DFT results

r2SCAN meta-GGA gives MgHfF₆ in R-3 a bulk modulus of 12 GPa.
DFT (PBE) gives UVB4 in Cmmm an energy of formation of -0.65 eV/atom.
DFT (PBE) predicts that LiGdSn in F-43m has a volume of 24.4 Å³/atom.
r2SCAN meta-GGA predicts that TlAgOF₂ in Cmcm has a volume of 14.3 Å³/atom.
r2SCAN+U predicts that Ag₄U₃O₁₀ in Cmmm (remark: the magnetic order is undecided) has a net moment of 0.06 μB/atom.
r2SCAN+U gives Lu2CoCrO6 in P21/c an energy of formation of -2.89 eV/atom.
HSEsol gives AgCd2GaS4 in Pmn21 a theoretical band gap of 2.16 eV. Experiment gives it a band gap of 2.28 eV (single crystal, 297 K, optical absorption edge).
r2SCAN+rVV10 predicts that YCF in C2/m has an energy of formation of -2.25 eV/atom.